{"formula": "Zn2STe", "sg": "R3m", "xc": "DFT (PBEsol)", "formation energy from the elements [eV/atom]": -0.5}
{"formula": "Cd2HgSeTe2", "sg": "P3m1", "xc": "DFT (PBEsol)", "formation energy from the elements [eV/atom]": -0.3}
{"formula": "Sn2S3Te", "sg": "P21/m", "xc": "PET-OMAD-S+D3(BJ) (machine-learned potential)", "formation energy from the elements [eV/atom]": -0.4}
{"formula": "chalcopyrite TlCuSe2", "xc": "DFT (r2SCAN)", "formation energy from the elements [eV/atom]": -0.3, "lab value": "formation enthalpy = -97.91 kJ/mol (298 K, EMF with Cu4RbCl3I2 solid electrolyte)"}
{"formula": "Lu-Th-Al compound LuThAl6", "sg": "P-6m2", "xc": "DFT (r2SCAN)", "formation energy from the elements [eV/atom]": -0.4}
{"formula": "HfSiO4", "sg": "Ima2", "xc": "DFT (r2SCAN)", "remark": "doubtful: it includes the strain energy of another functional's geometry", "formation energy from the elements [eV/atom]": -3.2, "lab value": "HfSiO4 (I41/amd): formation enthalpy = -2050 kJ/mol (powder, 298 K, drop solution calorimetry)"}
{"formula": "hafnium titanium sulfide HfTiS4", "sg": "Pc", "xc": "DFT (PBEsol)", "remark": "doubtful: it includes the strain energy of another functional's geometry", "formation energy from the elements [eV/atom]": -1.3}
{"formula": "Ti-Pt-Ni-Al compound TiPtNiAl3", "sg": "Amm2", "xc": "PET-OMat-S (machine-learned potential)", "formation energy from the elements [eV/atom]": -0.7}